tetragonal NbO₂ (I4₁/a) by PET-OMat-S (machine-learned potential) → volume per atom 12.3 Å³/atom
Ga₃P₂N, two-dimensional structure by DFT-PBEsol → average in-plane Young's modulus Y2D 75.81 N/m
orthorhombic PbZrO₃ (Amm2) by DFT-r2SCAN → a 4.138 Å, unit cell dimension b 5.896 Å, c-axis lattice parameter 6.022 Å, density ρ 7.832 g/cm³, average nearest-neighbor distance ⟨dNN⟩ 2.101 Å, shortest Zr–neighbor distance in the first coordination shell 2.020 Å; vs expt.: a = 4.134, b = 5.89, c = 5.897 Å (diffraction, on the paper's own axes); PbZrO3 (Pbam): density = 8.3 g/cm³
Li16Nb2N8O (R-3) by DFT-PBE → volume per atom 9.7 Å³/atom
trigonal SnCSi₂O₈ (P3) by MACE-MPA-0+D3(BJ) (machine-learned potential) → formation enthalpy -2.12 eV atom⁻¹
rhombohedral Ga₂Se₂Te (R3m) by DFT (LDA) → formation enthalpy -0.37 eV atom⁻¹
alpha-PbO2-type SnO₂ by rigid-ion Morse (force field) → volume per atom 11.8 Å³/atom; vs expt.: SnO2 (P42/mnm): volume = 11.97 Å³/atom (diffraction)
tetragonal BTaO₄ (I4₁/amd) by DFT-PBE → volume per atom 9.1 Å³/atom; vs expt.: volume = 8.82 Å³/atom (diffraction)
Ta3NbO10 (Pm), +3.6% biaxial strain in the (001) plane, other dimensions held by DFT-r2SCAN → effective mass of electrons 1.28 m₀
rhombohedral ordered In₀.₅Al₀.₅P (R3m), biaxially strained by -2% in the (0001) plane by DFT-PBE → relative change in the (0001) interplanar spacing 1.100 %
trigonal TaSiCSn (P3m1) by WC → volume per atom 16.6 Å³/atom
trigonal ordered MoSe₁.₅Te₀.₅ (P3m1), biaxially strained by +1.6% in the (0001) plane by PBE+D3(BJ) → a 3.385 Å, c-axis lattice parameter 12.88 Å, density ρ 7.232 g/cm³, average nearest-neighbor distance ⟨dNN⟩ 2.573 Å, shortest Mo–neighbor distance in the first coordination shell 2.539 Å, maximum first-shell bond length around molybdenum 2.710 Å
CuC₂N₂S₂, two-dimensional structure by r2SCAN+SOC (remark: doubtful: it includes the strain energy of another functional's geometry) → formation enthalpy 0.24 eV atom⁻¹
tetragonal KBiZr₂O₆ (I-42m), 4.5 GPa by DFT (LDA) → theoretical electronic band gap 2.51 eV
orthorhombic AgCu₃O₂ (Cmce) by PBEsol0 → theoretical electronic band gap 2.55 eV
hexagonal Mo₂VN₃ (P-6) by PET-OMat-S (machine-learned potential) → formation enthalpy -0.58 eV atom⁻¹
hexagonal TaAl (P-6m2) by DFT (LDA) (remark: doubtful: it includes the strain energy of another functional's geometry) → formation enthalpy -0.15 eV atom⁻¹; vs expt.: TaAl (phase not stated): formation enthalpy = -19.2 kcal/mol (298 K)
orthorhombic AuAg₂In₃ (Amm2) by DFT-PBE → density of states within about 0.2 eV of the Fermi energy 0.292 states/eV per atom
tetragonal ThTc₂Si₂ (I4/mmm), (001) biaxial strain, ε∥ = +1.6%, ε⊥ = 0 by DFT-PBEsol → lowest optical phonon frequency at Γ (imaginary shown as negative) 80.99 cm^-1
triclinic Y₅Al₃O₁₂ (P-1), constrained to the Al₃In₅O₁₂ lattice by RPBE → theoretical electronic band gap 5.43 eV
tetragonal ordered Ba₀.₅Sr₀.₅ZrO₃ (P4/mmm) by DFT-PBE → formation enthalpy -3.28 eV atom⁻¹
trigonal CoZnO₂ (P3m1), (0001) biaxial strain, ε∥ = -3%, ε⊥ = 0 by DFT (LDA) (remark: not the ground state) → ⟨vF⟩ 2.110 10⁵ m/s, spin polarization around the Fermi energy -16.69 %, highest spin magnetic moment among all atomic sites 1.803 Bohr magnetons, strain energy per atom 21.43 meV atom⁻¹, mean in-plane stress σ∥ (positive = tensile) -11.18 GPa
orthorhombic ordered Ta₀.₅Nb₀.₅TiSi₂ (Pmmm), 2.5 GPa by DFT-PBEsol → density of states within about 0.2 eV of the Fermi energy 0.539 states/eV per atom
trigonal WSi₃C₄ (P3m1) by DFT-PBEsol → formation enthalpy 0.05 eV atom⁻¹